Computed values

With rVV10, we obtain for lanthanum platinum iodide (LaPtI) (P-3m1) (+0.75% biaxial strain in the (0001) plane) a calculated electronic band gap of 1.02 eV.
Calculations on Al4P3As (Amm2) (-4.5% biaxial strain in the (010) plane, other dimensions held) with SCAN0 yield a calculated E_g (direct) of 2.431 eV.
Calculations on Ca6ZrSe8 (Fm-3m) (-2.25% biaxial strain in the (001) plane, other dimensions held) with GGA-PBEsol yield a lowest zone-center optical phonon frequency (negative if imaginary) of 70.36 cm-1.
Calculations on scandium gallium aluminum nitride (Sc2GaAlN4) (P2/m) with TM yield a harmonic average of the effective mass of holes over crystal directions of 0.555 m0.
With PET-OMat-S (machine-learned potential), we obtain for ZrV4W intermetallic (F-43m) a V/N of 15.4 Å^3/atom.
Calculations on LiYSSe (R3m) with RPA@r2SCAN yield a formation enthalpy of -2.08 eV per atom.
Calculations on LaTeF (P63/mmc) with GGA-PBEsol yield a Θ_D (elastic) of 285.5 K.
Calculations on GeSi5 (P3m1) (-2.25% biaxial strain in the (0001) plane) with r²SCAN yield a calculated E_g (direct) of 1.912 eV.
With r²SCAN, we obtain for lead scandium ruthenium oxide (PbSc2RuO6) (R3) (-1% biaxial strain in the (0001) plane) a magnetic moment per atom of 0.20 μ_B/atom.
With r²SCAN, we obtain for PdCuGa2 intermetallic (Fm-3m) a theoretical density of 9.193 g/cc, an average nearest-neighbor distance of 2.628 Å, a unit-cell edge length a of 6.069 Å and a mean Ga-site bond distance (CN = 8) of 2.628 Å.
Calculations on Au2Ga2Se3Te (C2) with r²SCAN yield a formation enthalpy of -0.35 eV per atom.
Calculations on Cd2HgZnSe3S (Pmm2) (+2.4% biaxial strain in the (001) plane) with Stillinger-Weber (force field) yield a V/N of 26.3 Å^3/atom.
Calculations on Y2SbO2 (I4/mmm) with r²SCAN yield a formation enthalpy of -2.99 eV per atom.
With GGA-PBEsol, we obtain for zirconium titanium silicide (ZrTiSi) (I4/mmm) a near-Fermi-level density of states (DOS, window half-width ≈ 0.2 eV) of 0.882 states/eV per atom.
Calculations on NaCl-type tin(II) selenide (-3% uniaxial strain along [111]) with GGA-PBEsol yield a V/N of 26.0 Å^3/atom. In experiments on unstrained SnSe (Fm-3m), the volume is 27.27 Å³/atom (diffraction).
With vdW-DF2, we obtain for stannic oxide (SnO2) (I-4) a calculated electronic band gap of 1.84 eV. Experiment gives SnO2 (phase not stated) a band gap of 3.6 eV (macroscopic bulk).
With SevenNet-0 (machine-learned potential), we obtain for LiSr2AgO4 (P4/mmm) a V/N of 14.3 Å^3/atom.
Calculations on Sn2S2SeTe (P3m1) with rVV10 yield a bulk modulus B of 34 GPa.
With LC-ωPBE, we obtain for chalcopyrite copper aluminium diselenide (I-42d) (+1.5% uniaxial strain along [110]) a V/N of 21.3 Å^3/atom. Measurements on unstrained CuAlSe2 (I-42d) find a volume of 21.54 Å³/atom (diffraction).
Calculations on VMoSi2C4 (P3m1) with r²SCAN yield a formation enthalpy of -0.02 eV per atom.
Calculations on InGeSbI6 (P312) with GGA-PBEsol yield a Θ_D (elastic) of 101.7 K.
Calculations on Ca3CuSn2 (P4/mmm) with GGA-PBEsol yield a formation enthalpy of -0.46 eV per atom.
With GGA-PBEsol, we obtain for PdCoO2 delafossite (+1.5% uniaxial strain along [0001]) a lowest zone-center optical phonon frequency (negative if imaginary) of 158.4 cm-1, an e-ph resistivity at room temperature (I ∥ ab) of 3.078 uOhm cm, a phonon-limited resistivity along the c axis at room temperature of 263.4 uOhm cm, an electron-phonon coupling strength λ of 0.052 and an electron mean free path at room temperature of 46.76 nm. Experimentally, unstrained PdCoO2 (R-3m) has a resistivity of 1070 μΩ cm (single crystal, along c, 300 K). Experimentally, unstrained PdCoO2 (R-3m) has a resistivity of 3.65 μΩ cm (in the basal plane, 300 K, four top contacts).
Calculations on MgMnCo2 intermetallic (P4/mmm) (-1.5% biaxial strain in the (001) plane) with r²SCAN yield a unit-cell edge length a of 2.820 Å, a cell parameter along the c axis of 6.190 Å, a theoretical density of 6.649 g/cc, an average nearest-neighbor distance of 2.463 Å, a d_min(Co–first shell) of 2.397 Å and a longest Co bond length in the first coordination shell of 2.820 Å.